First-principles data

Formula; Symmetry; System; Functional; Remark; Result; lab value
Sb4SeTe5; Cm; -; PBEsol+D3; -; volume 30 Å³/atom; -
WMoSe3Te; -; sheet, +1.5% uniaxial strain in its plane, at right angles to a shortest lattice vector; DFT-r2SCAN; doubtful; ionization potential 5.5 eV; -
LiAgTa2O6; R3; -; MACE-MPA-0 (machine-learned potential); -; lowest optical phonon at the zone centre (negative if imaginary) 62.77 cm⁻¹; -
PbSiCSn; P3m1; -; WC; -; density of states within about 0.4 eV of the Fermi level 0.332 states/eV per atom; -
NaBiO2; C2/c; -; DFT-PBE; -; mean distance from the Na site to its 6 nearest neighbours 2.572 Å; -
BiSb (bismuth antimonide); Fm-3m; -; PBE+D4; doubtful; density of states within about 0.2 eV of the Fermi level 0.229 states/eV per atom; -
Sc3AlN4; Pm-3m; -; DFT-PBEsol; -; "shear modulus (Hill average) 169.1 GPa; Young's modulus (Hill average) 403.0 GPa; elastic constant C11 420.0 GPa; elastic constant C12 116.8 GPa; elastic constant C44 181.9 GPa"; -
Cs2AgTaS4; Fddd; -; DFT-PBEsol; -; volume 32 Å³/atom; volume = 32.40 Å³/atom (diffraction)
NaCl-type lutetium monoselenide; -; -; DFT-PBEsol; -; "density of states within about 0.2 eV of the Fermi level 0.459 states/eV per atom; mean Fermi velocity 8.837 10⁵ m/s; shear modulus (Hill average) 30.21 GPa; Young's modulus (Hill average) 81.89 GPa; elastic constant C11 241.7 GPa; elastic constant C12 20.91 GPa"; -
TaTiS2Se2; C2/m; under biaxial strain of -0.75% in the (100) plane; DFT (LDA); -; density of states within about 0.2 eV of the Fermi level 0.421 states/eV per atom; -
Mg2GeSnN4; Pc; -1% biaxial strain in the (001) plane; DFT-PBE; -; "lattice constant a 5.332 Å; lattice constant b 6.756 Å; lattice constant c 5.788 Å; density 4.715 g/cm³; mean distance to the nearest neighbour 1.977 Å; shortest distance from N to its first shell of neighbours 1.874 Å"; -
wurtzite InN; P63mc; -; DFT-PBE; -; lowest optical phonon at the zone centre (negative if imaginary) 83.86 cm⁻¹; -
cubic tantalum carbide; -; uniaxial strain ∥ [001]: +3%; DFT-PBEsol; -; "density of states within about 0.2 eV of the Fermi level 0.322 states/eV per atom; mean Fermi velocity 9.388 10⁵ m/s; uniaxial stress, positive in tension 19.97 GPa"; -
LiBiO3; R-3c; on the lattice of LiNbO3; HSE06@PBE; -; theoretical band gap 2.5 eV; unstrained LiBiO3 (Pccn): optical gap = 1.8 eV (diffuse reflectance)
TiRuIr2O8; Pmmm; -; DFT-PBE; -; "lattice constant a 3.118 Å; lattice constant b 6.447 Å; lattice constant c 6.449 Å; density 8.472 g/cm³; mean distance to the nearest neighbour 1.976 Å; shortest distance from Ru to its first shell of neighbours 1.959 Å"; -
Ge2SSe; R-3m; -; DFT-PBEsol; -; formation energy -0.3 eV/atom; -
TiO (titanium monoxide); Fm-3m; -; rSCAN; -; volume 10 Å³/atom; volume = 9.89 Å³/atom (diffraction)
NaBiS2 (sodium bismuth sulfide); C2/m; -; PBEsol+D3; doubtful: it includes the strain energy of another functional's geometry; energy relative to the I41/amd order -25.41 meV/atom; -
Zn5S3SeTe; R3m; (0001) biaxial strain, ε_∥ = -3.6%, ε_⊥ = 0; DFT (LDA); -; theoretical band gap 0.2 eV; -
CoFeSe2; P-4m2; -; r2SCAN+rVV10; doubtful; density of states within about 0.2 eV of the Fermi level 0.428 states/eV per atom; -
Ca6TiO8; Fm-3m; -; SevenNet-0 (machine-learned potential); -; volume 14 Å³/atom; -
TaS4; P4/mcc; -; DFT-r2SCAN; -; formation energy -0.6 eV/atom; -
CoAl (cobalt aluminide); R-3m; -; DFT-PBE; doubtful; density of states within about 0.2 eV of the Fermi level 0.863 states/eV per atom; -
NaY2FeO6; R-3; uniaxial strain ∥ [0001]: +3%; DFT (LDA); -; largest spin moment on one atom 2.502 μB; -